Calculated properties

* monoclinic TaYO₄ (010) surface (P2₁/c), 9.9 Å thick: RPBE ionization potential (IP) 7.2 eV
* rhombohedral CdCaF₄ (R-3m): DFT-PBEsol lattice parameter along the a axis 3.822 Å, length of lattice vector c 18.81 Å
* GaBNP (P-6m2), S substituting for N, 1 in 9: PBE+D3(BJ) lattice parameter along the a axis 3.220 Å, length of lattice vector c 6.565 Å, mean dopant-site bond length (CN = 3) 2.235 Å, atomic volume change ΔΩ/Ω_0 -1.166 %
* orthorhombic InScYN₃ (Pmmm): MACE-MPA-0 (machine-learned potential) K_0 176 GPa
* KNaTaNbO6 (Pmmm): optB86b-vdW computed energy band gap 1.8 eV
* W (111) surface, 5.5 Å thick: DFT (LDA) average DOS within approximately ±0.2 eV of the Fermi level 0.838 states/eV per atom
* tetragonal Pd₂CaSi₂ (100) surface (I4/mmm), 4.2 Å thick: DFT-r2SCAN (remark: doubtful) average DOS within approximately ±0.2 eV of the Fermi level 0.612 states/eV per atom
* monoclinic CrMoSiGe (001) surface (P2₁), 9.7 Å thick: DFT-PBE computed energy band gap 0.0 eV
* 2H-MoTe2 (P63/mmc), sheet, 2 layers: DFT (LDA) conduction band minimum below the vacuum level 4.1 eV [experiment: MoTe2 (P63/mmc): electron affinity 4.14 eV (film, 5.6 nm, UPS valence edge combined with the Tauc gap)]
* trigonal Al₃PAsSb (P3m1): DFT-PBE average volume per atom 25 Å³/atom
* Ga3Al5Sb8 (Cm), neutral Al vacancy (site 3 of 4), 32-atom cell, from the pure elements: revPBE+D3(BJ) (remark: doubtful: it includes the strain energy of another functional's geometry) energy of formation 2.3 eV
* tetragonal ThSiS (I4/mmm), neutral vacant thorium site, 30-atom simulation cell: DFT (LDA) average DOS within approximately ±0.4 eV of the Fermi level 0.334 states/eV per atom
* cubic TlI (Fm-3m): DFT-PBE average volume per atom 45 Å³/atom [experiment: TlI (Pm-3m): volume 36.99 Å³/atom (diffraction)]
* rhombohedral Ga₂NP (11-20) surface (R3m), 3.5 Å thick: DFT-r2SCAN γ_surf 0.5 J/m²
* rhombohedral AlGaO₃ (R3c), zinc-on-gallium substitution, 1 in every 8 substituted: DFT-PBE computed largest eigenvalue gap in the neighborhood of the Fermi level 3.445 eV, computed energy of the lowest unoccupied state relative to the highest occupied state 0.000 eV [experiment: AlGaO3 (alloy, R-3c): band gap 6.45 eV (film, XPS energy-loss onset)]
* L10 AuAg (P4/mmm): DFT-r2SCAN average DOS within approximately ±0.4 eV of the Fermi level 0.265 states/eV per atom